| Formula | Space group | Case | Functional | Computed Eg^dir [eV] | experimental value |
|---|---|---|---|---|---|
| Li4PbSb2 | R-3m | - | DD-r²SCANH | 1.657 | - |
| Li2NaTaS4 | P-42m | (001) plane strained biaxially by +1.5% | PBEsol0 | 5.001 | - |
| InAl2As2P | Pm | - | HSE06 hybrid DFT | 2.243 | - |
| K2CaCdBi2 | P-4m2 | - | HSE06 hybrid DFT | 0.662 | - |
| Ga5As4Sb | I-4 | - | r2SCAN meta-GGA | 0.789 | - |
| wurtzite BP | - | -2.4% axial strain in the [0001] direction | r2SCAN meta-GGA | 2.753 | BP (F-43m): smallest direct gap 4.25 eV (film, photo- and electroreflectance) |
| In2Ga2S2TeSe | Pm | - | DFT-LDA | 1.210 | - |
| AuMg2AlTe4 | I-42m | under 1.5 GPa | r2SCAN meta-GGA | 1.787 | - |